Calculated properties

HgZnSTe [R3m] | SevenNet-0 (machine-learned potential) | ΔHf -0.31 eV/atom
Ti₃V₂N₅ (titanium vanadium nitride) [Immm, #71] | PBEsol | ΔHf -1.65 eV/atom
Li₃V₂FeO₆ (lithium vanadium iron oxide) [P1̄, #2] | PBE+U | ΔHf -2.32 eV/atom
Fe₅SnN₆ (iron tin nitride) [C2/m, #12] | PET-OMat-S (machine-learned potential) (remark: without LO-TO splitting) | ω_max(Γ) 529 cm⁻¹
TiTa₂NbC₄ (titanium tantalum niobium carbide) [C2/m, #12], -1% [100] uniaxial strain | r2SCAN | a-axis lattice constant 10.31 Å | lattice constant b 3.151 Å | c-axis lattice parameter 5.450 Å | mass per unit volume 10.49 g/cm3 | average distance from each atom to its closest neighbor 2.200 Å | distance from carbon to the closest atom in its first coordination shell 2.191 Å
ScBa₂NbO₆ (scandium barium niobium oxide) [P4/mmm, #123], at the lattice parameters of ScPb₂NbO₆ | MACE-MPA-0 (machine-learned potential) (remark: without LO-TO splitting) | ω_max(Γ) 756 cm⁻¹
Cu₂HgSiSe₄ [I4̄, #82], -2.4% (001) biaxial strain | MACE-MPA-0+D3(BJ) (machine-learned potential) | E_strain 4.299 meV/atom | average in-plane stress (tensile positive) -1.293 GPa
Na₂Ta₂O₃S₃ [R3, #146] | r2SCAN (remark: doubtful) | electron effective mass 0.82 m₀
ilmenite-type lithium niobate | PBEsol | a-axis lattice constant 5.193 Å | c-axis lattice parameter 14.16 Å | mass per unit volume 4.456 g/cm3 | average distance from each atom to its closest neighbor 1.936 Å | shortest Nb–X distance (X any atom) 1.887 Å; vs experiment: a = 5.212, c = 14.356 Å (powder, Powder X-ray Rietveld refinement); LiNbO3 (R3c): density 4.7 g/cm³ (single crystal, Li-deficient)
ordered Mg₀.₂Zn₀.₈O [R3m, #160], +1% (101̄0) biaxial strain | PBEsol | electron effective mass 0.17 m₀
TaZr₃C₄ (tantalum zirconium carbide) [P6̄m2, #187] | PBE | cell volume per atom 14.7 Å^3/atom
B2 CoFe, at 3 gigapascals | rSCAN | magnetization M 2.40 μ_B/atom; vs experiment: CoFe (ordered CsCl type, Pm-3m) at ambient pressure: saturation moment per atom 2.5 μB (298 K, atomically ordered, approximate value)